Calculated properties

[PBEsol] ordered Mg0.5Cd0.5S (#160), under biaxial strain of -2% in the (0001) plane: unit cell dimension a = 3.984 angstrom, c-axis length = 20.18 angstrom, ρ = 3.607 g/cm³, average nearest-neighbor distance ⟨d_NN⟩ = 2.452 angstrom, min. Mg–1NN distance = 2.436 angstrom, longest Mg–X distance (X = first-shell neighbor) = 2.437 angstrom
[revPBE] PdAuSn2 (#164), +0.75% [0001] uniaxial strain: near-Fermi-level density of states (DOS, window half-width ≈ 0.2 eV) = 0.367 states/eV per atom, mean Fermi speed = 9.304 10⁵ m/s
[PBE] Ru2RhNiAl4 (R-3m), -3% uniaxial strain along [0001]: strain averaged over the two transverse directions = 0.737 %
[r2SCAN] hafnium nitride (#194): c33 = 597.6 GPa, c44 = 128.0 GPa, ν_VRH = 0.248, longitudinal sound velocity v_l (polycrystalline) = 6.091 km s⁻¹, transverse sound velocity v_t of the polycrystalline aggregate = 3.526 km s⁻¹, Debye temperature from elastic wave velocities = 516.1 K [experiment: HfN (B1, Fm-3m): Debye temperature 421 K (calorimetric, computed per mole of metal atoms only, low-temperature specific heat); HfN (Fm-3m): Poisson's ratio 0.28 (sound velocity)]
[PET-OMAD-S+D3(BJ) (machine-learned potential)] ordered W0.5Mo0.5S0.75Se1.25 (#156), under biaxial strain of +1.6% in the (0001) plane: elastic strain energy = 7.517 meV/atom, mean biaxial stress (tension positive) = 4.121 GPa
[PET-OMat-S (machine-learned potential)] Cs4PdNiBi4 (#12) (remark: without LO-TO splitting): highest Γ-point phonon frequency = 227 cm-1
[PET-OMAD-S (machine-learned potential)] GeSi2O6 (#5), -2% [001] uniaxial strain: elastic strain energy = 1.413 meV/atom, uniaxial normal stress (compression negative) = -1.750 GPa
[SevenNet-0 (machine-learned potential)] ordered CuS0.5Se0.5 (#187): volume per atom = 19 Å^3/atom
[PBE+D3] Cd2Bi2O7 (#227): near-Fermi-level density of states (DOS, window half-width ≈ 0.4 eV) = 0.115 states/eV per atom
[PBE] ordered HfS0.5SeTe0.5, 2D slab: average nearest-neighbor distance ⟨d_NN⟩ = 2.653 angstrom, thickness d from the bottommost to the topmost atom = 3.462 angstrom, unit cell dimension a = 3.787 angstrom, b = 6.553 angstrom, Hf-site bond length averaged over the 6 nearest neighbours = 2.709 angstrom
[r2SCAN] Hf2SnS3Se3, 2D slab, biaxial in-plane strain ε = +1.5%: electron affinity χ = 5.5 eV
[PBEsol] Hf3TiN4 (Cmmm): formation energy = -1.9 eV/atom